Computed values

With r²SCAN+rVV10, we obtain for Si substituting for Te in wurtzite MgTe [P63mc] (1 in 18) a computed max. energy gap near E_F of 1.633 eV and a computed highest occupied to lowest unoccupied eigenvalue gap of 0.000 eV. Measurements on undoped MgTe (β, wurtzite, P63mc) find a band gap of 3.49 eV (direct). Calculations on Cu2NiSnO4 [P2/m] with HSE06 yield a computed max. energy gap near E_F of 1.972 eV, a computed highest occupied to lowest unoccupied eigenvalue gap of 1.972 eV and a largest local spin magnetic moment μ_spin of 1.736 μB. Calculations on ordered W0.5Mo0.5SeTe [P-3m1] with r²SCAN+rVV10 yield a computed max. energy gap near E_F of 0.745 eV and a computed highest occupied to lowest unoccupied eigenvalue gap of 0.745 eV. With r2SCAN, we obtain for a Se substitutional on S (Se_S) (next to 4 Cd) in ordered Cd0.5Zn0.5S [Pmm2] (1 in 12) a computed max. energy gap near E_F of 1.718 eV and a computed highest occupied to lowest unoccupied eigenvalue gap of 1.718 eV. Calculations on Na substituting for Ba in BaAgCrTe3 [P21/m] (1 in 4) with HSE06 (remark: doubtful: the moment doesn't fit the electron count, so bands are partly filled on this k-mesh) yield a computed max. energy gap near E_F of 0.256 eV, a computed highest occupied to lowest unoccupied eigenvalue gap of 0.000 eV, a M_tot per cell of 11.5 μB and a largest local spin magnetic moment μ_spin of 3.448 μB. With DD-r²SCANH, we obtain for Rh2MnS4 [I41/amd] a computed max. energy gap near E_F of 1.279 eV, a computed highest occupied to lowest unoccupied eigenvalue gap of 1.279 eV and a largest local spin magnetic moment μ_spin of 4.244 μB. Calculations on a F substitutional on O (F_O) (2-fold site) in α-sodium metavanadate [C2/c] (1 in 24) with r2SCAN (remark: doubtful) yield a computed max. energy gap near E_F of 2.681 eV. Measurements on undoped NaVO3 (C2/c) find a band gap of 3.1 eV (powder, 295 K, diffuse reflectance). With HSE06, we obtain for Ge2As2Te5 [P-3m1] a computed max. energy gap near E_F of 0.494 eV and a computed highest occupied to lowest unoccupied eigenvalue gap of 0.494 eV.